With GGA-PBE, we obtain for a neutral niobium vacancy in NbYO4 (space group No. 4) (calculated in a cell of 24 atoms) a total spin moment m_s of the cell of 0.979 μ_B and a largest local spin magnetic moment μ_spin of 0.420 μ_B.
Calculations on ordered MgAl0.5In0.5 (space group No. 10) with r²SCAN yield a D(E) averaged from about 0.4 eV below to about 0.4 eV above E_F of 0.377 states/eV per atom.
Calculations on a zinc-on-silver substitution (site 2 of 3) in dyscrasite (Ag3Sb) (space group No. 25) (biaxial ε_∥ = -0.5% on (001), 16.7% Zn) with LAK yield a D(E) averaged from about 0.4 eV below to about 0.4 eV above E_F of 0.265 states/eV per atom.
With GGA-PBE, we obtain for layered RhLiO2 a low-frequency dielectric constant of 32.2.
Calculations on NbTi2N3 (space group No. 139) with GGA-PBEsol yield a mean atomic volume of 9.7 A^3/atom.
Calculations on a slab cut parallel to the (0001) plane of SnMn3 (t ≈ 8 Å, outermost Mn atoms replaced with Ti) with GGA-PBEsol yield a workfunction of 4.37 eV.
With DFT-LDA, we obtain for an ultrathin sheet of ordered InSe0.5S0.5 (space group No. 164) (2 monolayers) an energy of cleavage of 0.21 J m⁻².
With PBE+D3(BJ), we obtain for the (1 0 0) face of Al3P2As (space group No. 44) (film thickness 7.8 Å) an ionisation energy of 5.63 eV.
Calculations on the (0001) face of 4H-Ge (space group No. 194) (H-terminated 13.1 Å slab) with r²SCAN (remark: doubtful: it includes the strain energy of another functional's geometry) yield a surface energy referenced to the bulk and molecular H2 of 0.292 J m⁻².
Calculations on a sheet of Ge4TeS3 with GGA-PBE yield an ionisation energy of 4.48 eV.
With r²SCAN+D3(BJ), we obtain for an ultrathin sheet of AsPTe3 (space group No. 12) (1 monolayer) (remark: doubtful) an energy of cleavage of 0.42 J m⁻².
Calculations on alpha-GeTe (space group R3m) with HSEsol (remark: doubtful) yield a theoretical width of the largest electronic gap close to E_F of 1.002 eV and a theoretical E_gap (HOMO-LUMO) of 1.002 eV. In the lab, GeTe (R3m) shows a band gap of 0.6 eV (distorted rock salt).
Calculations on neutral lithium in an interstitial position in gahnite (Al2ZnO4) (calculated in a cell of 28 atoms) with WC yield a theoretical width of the largest electronic gap close to E_F of 4.122 eV and a theoretical E_gap (HOMO-LUMO) of 0.000 eV.
With r²SCAN+D3(BJ)-ATM, we obtain for the (11-20) face of ordered Sc0.5In0.5N (space group No. 156) (film thickness 8.9 Å) a γ_surf of 1.78 J m⁻².
With GGA-PBE, we obtain for the (11-20) face of MoHfN2 (space group No. 187) (film thickness 6.0 Å) a D(E) averaged from about 0.2 eV below to about 0.2 eV above E_F of 0.875 states/eV per atom.
Calculations on GaInNAs (space group No. 156) with PET-OMAD-S (machine-learned potential) yield a stiffness matrix element C44 of 20.77 GPa.
With WC, we obtain for ordered Zn0.25Cd0.75O (space group No. 215) a formation energy from the elements of -1.17 eV atom⁻¹.
Calculations on the (1 0 0) face of InBAlAs3 (space group No. 44) (film thickness 7.6 Å) with r²SCAN yield an ionisation energy of 4.60 eV.
With GGA-PBE, we obtain for the (0 1 0) face of SnGe2Te3 (space group No. 8) (film thickness 8.5 Å) an ionisation energy of 4.47 eV.
Calculations on NaAu2 (space group Fd-3m) with r²SCAN yield a D(E) averaged from about 0.4 eV below to about 0.4 eV above E_F of 0.242 states/eV per atom.
With r²SCAN+rVV10, we obtain for GeCrTe3 (space group R-3) a harmonic average of the effective mass of holes over crystal directions of 0.413 m₀ and a largest local spin magnetic moment μ_spin of 3.314 μ_B. In experiments on it, the ordered moment is 3 μB (layered van der Waals crystal, ferromagnetic, single crystal, for Cr, 10 K, magnetization).
With GGA-PBEsol, we obtain for B2 RuTi a D(E) averaged from about 0.2 eV below to about 0.2 eV above E_F of 0.265 states/eV per atom and a mean carrier speed at the Fermi energy of 6.609 10⁵ m/s.
Calculations on an ultrathin sheet of B2O3 (space group No. 167) (4 monolayers) with r²SCAN+rVV10 yield a CBM depth below vacuum of 2.00 eV.
Calculations on a neutral P vacancy in Al3PAs2 (space group Cc) (36-atom cell) with GGA-PBEsol (remark: doubtful: the moment doesn't fit the electron count, so bands are partly filled on this k-mesh) yield a total spin moment m_s of the cell of 0.661 μ_B and a largest local spin magnetic moment μ_spin of 0.028 μ_B.
With BLYP, we obtain for Au substituting for Ni in rutile NiF2 (space group P42/mnm) (1 in 8) (remark: not the ground state) a total spin moment m_s of the cell of 13 μ_B and a largest local spin magnetic moment μ_spin of 1.708 μ_B.
Calculations on the (11-20) surface of Al2AsBi (space group R3m) (6.4 Å film) with GGA-PBE yield a workfunction of 4.75 eV.
With WC, we obtain for a nitrogen-on-carbon substitution (site 2 of 3) in moissanite-6H (SiC) (substituted fraction x = 1/24) (remark: doubtful) a total spin moment m_s of the cell of 0.241 μ_B and a largest local spin magnetic moment μ_spin of 0.028 μ_B.
With GGA-PBEsol, we obtain for a neutral nitrogen vacancy (next to 1 Al) in AlIn2N3 (space group No. 44) (supercell size: 30 atoms, reference: pure elements) a ΔE_f of 2.25 eV.
With GGA-PBE, we obtain for a nickel-on-iron substitution in Fe2ZnO4 (space group No. 141) (substituted fraction x = 1/8) a unit-cell edge length a of 5.928 angstrom, a length of lattice vector c of 8.552 angstrom, an average distance from the dopant site to its 6 nearest neighbors of 2.046 angstrom and a volumetric strain based on volume per atom of -2.100 %.
Calculations on CuBiOTe (space group P4/nmm) with GGA-PBE (remark: doubtful: it includes the strain energy of another functional's geometry) yield a formation energy from the elements of -0.51 eV atom⁻¹.
Calculations on the (0 0 1) face of Ta3N5 (space group No. 63) (film thickness 5.2 Å) with GGA-PBE yield a theoretical band gap of 0.82 eV.
With GGA-PBEsol, we obtain for the (1 0 0) face of Zr2CsAs2 (space group No. 139) (film thickness 6.8 Å) a workfunction of 3.40 eV.